Calculated properties

Task: estimate the r2SCAN+D3(BJ) result for SnIn2S in I-42d.
Answer: atomic volume 30.6 Å3/atom

Task: estimate the SevenNet-0 (machine-learned potential) result for In2Ba3O5Se in P4/mmm.
Answer: atomic volume 19.9 Å3/atom

Task: estimate the r2SCAN+D3(BJ) result for BSeCl in Amm2 (uniaxial strain ε = -1% along [010]).
Answer: atomic volume 24.2 Å3/atom

Q: What does GGA-PBEsol give for ZrAuGa in F-43m (-0.75% uniaxial strain along [001])?
A: The atomic volume is 20.0 Å3/atom.

Task: estimate the r²SCAN result for 21R-SiC (uniaxial strain ε = +1.2% along [1-100]).
Answer: atomic volume 10.4 Å3/atom
When unstrained SiC (P3m1) is measured, the volume is 10.34 Å³/atom (diffraction).

Task: estimate the MACE-MPA-0 (machine-learned potential) result for SnNbZr in I4/mmm ((110) plane strained biaxially by +3%).
Answer: atomic volume 22.4 Å3/atom

Task: estimate the HSE result for Ni3Rh in I4/mmm (remark: doubtful: the cell isn't fully relaxed).
Answer: atomic volume 12.2 Å3/atom

Q: What does HSEsol give for Zn2NbTi3 in P4/mmm?
A: The atomic volume is 15.8 Å3/atom.

Task: estimate the MACE-MPA-0 (machine-learned potential) result for ordered In0.5GaAl0.5O3 in R-3 ((0001) plane strained biaxially by -0.75%).
Answer: atomic volume 10.7 Å3/atom

Task: estimate the GGA-PBEsol result for CuTaHf in P4/nmm.
Answer: atomic volume 17.0 Å3/atom

Task: estimate the SevenNet-0+D3(BJ) (machine-learned potential) result for ordered Al1.5Ga2.5CO4 in P1.
Answer: atomic volume 13.3 Å3/atom

Task: estimate the BLYP result for CuTaMg2 in I4/mmm.
Answer: atomic volume 18.0 Å3/atom

Q: What does r²SCAN give for half-Heusler NiLuSb (at a pressure of 12 GPa)?
A: The atomic volume is 18.3 Å3/atom.
In the lab, NiLuSb (F-43m) at ambient pressure shows a volume of 20.04 Å³/atom (diffraction).

Task: estimate the r2SCAN+SOC result for PtY2Te in R-3m.
Answer: atomic volume 27.1 Å3/atom

Q: What does GGA-PBEsol give for Co7Ir in Fm-3m?
A: The atomic volume is 11.0 Å3/atom.

Task: estimate the PET-OMAD-S (machine-learned potential) result for AuAgTa2Zr2 in P4mm.
Answer: atomic volume 18.6 Å3/atom